{"compound": "beta-diniobium nitride", "method": "DFT (PBE)", "energy of formation [eV per atom]": -0.99, "lab value": "formation enthalpy -255.6 kJ/mol (298.15 K, combustion bomb calorimetry)"}
{"compound": "MoSeTe", "space_group": "No. 11", "method": "PET-MAD-S 1.6 (machine-learned potential)", "remark": "doubtful: it includes the strain energy of another functional's geometry", "energy of formation [eV per atom]": -0.44}
{"compound": "yttrium tantalate", "space_group": "No. 14", "method": "DFT (PBE)", "energy of formation [eV per atom]": -3.25, "lab value": "YTaO4 (M' monoclinic, P2/c): formation enthalpy -2067 kJ/mol (powder, 298 K, oxide melt solution calorimetry with literature oxide enthalpies)"}
{"compound": "In2SeS", "space_group": "P-3m1", "system": "sheet, 1 layer", "method": "PBEsol+D3", "remark": "doubtful: it includes the strain energy of another functional's geometry", "energy of formation [eV per atom]": -0.48}
{"compound": "yttrium scandium aluminum nitride Y2Sc2AlN5", "space_group": "No. 8", "method": "PET-OMAD-S (machine-learned potential)", "energy of formation [eV per atom]": -1.70}
{"compound": "tantalum niobium phosphide TaNbP4", "space_group": "No. 8", "method": "PW91", "remark": "doubtful: it includes the strain energy of another functional's geometry", "energy of formation [eV per atom]": -0.72}
{"compound": "2H-barium cobaltite", "space_group": "No. 194", "method": "DFT (PBEsol)", "energy of formation [eV per atom]": -1.93}
{"compound": "Cd6Se5S", "space_group": "P31m", "method": "PET-OMAD-S (machine-learned potential)", "energy of formation [eV per atom]": -0.58}
{"compound": "PtSeTe", "space_group": "P3m1", "method": "DFT (PBE)", "remark": "doubtful: it includes the strain energy of another functional's geometry", "energy of formation [eV per atom]": -0.36}
{"compound": "PbGeSSe", "space_group": "No. 31", "method": "DFT (PBE)", "energy of formation [eV per atom]": -0.38}
{"compound": "niobium tungsten hafnium oxide NbWHf2O8", "space_group": "No. 6", "method": "DFT (r2SCAN)", "remark": "doubtful", "energy of formation [eV per atom]": -2.97}
{"compound": "ZrHfN2I2", "space_group": "No. 160", "method": "r2SCAN+rVV10", "remark": "doubtful: it includes the strain energy of another functional's geometry", "energy of formation [eV per atom]": -1.82}
{"compound": "beryllium zinc fluoride BeZn2F6", "space_group": "No. 21", "method": "SevenNet-l3i5+D3(BJ) (machine-learned potential)", "energy of formation [eV per atom]": -2.53}
{"compound": "Ga2Co6NbHfTa2", "space_group": "No. 156", "method": "DFT (PBE)", "energy of formation [eV per atom]": -0.30}
{"compound": "Pb8Se5S3", "system": "two-dimensional structure", "method": "PET-OMAD-S (machine-learned potential)", "energy of formation [eV per atom]": -0.25}
{"compound": "scandium titanium boride ScTiB4", "space_group": "No. 71", "method": "DFT (r2SCAN)", "remark": "doubtful: it includes the strain energy of another functional's geometry", "energy of formation [eV per atom]": -0.98}